Simulation summary

hexagonal Ga1 Sb1 (#186), using the InSb cell parameters; PET-OMAD-S (machine-learned potential) (remark: without LO-TO splitting); highest zone-center phonon frequency 167 cm⁻¹ [experiment: unstrained Ga1 Sb1 (zinc blende, F-43m): highest zone-centre phonon = 225.6 cm⁻¹ (Raman scattering)]
tetragonal Cd2 O4 Si1 (#139); PBE; density 6.911 g/cm³; mean distance to the nearest neighbour 1.956 Å; lattice constant a 3.558 Å; lattice constant c 12.03 Å; mean distance from the Cd site to its 9 nearest neighbours 2.511 Å
tetragonal Hf1 O6 Pb2 Sn1 (#123); PBEsol; volume 13.7 Å³ per atom
tetragonal Co2 Fe3 Mn1 (#123); RPBE (remark: doubtful: it includes the strain energy of another functional's geometry); formation energy 0.01 eV per atom
B82 Ni2In; PBEsol; volume 13.5 Å³ per atom [experiment: volume = 12.97 Å³/atom (diffraction)]
orthorhombic C4 Si3 Sn1 (#25); PBE+D3(BJ); volume 11.7 Å³ per atom
orthorhombic Co9 Nb1 Ta1 Ti1 (#38), -3% [001] uniaxial strain; PET-OMat-S (machine-learned potential); volume 11.7 Å³ per atom
Ge2Si (P3m1); PBE0; calculated band gap 1.47 eV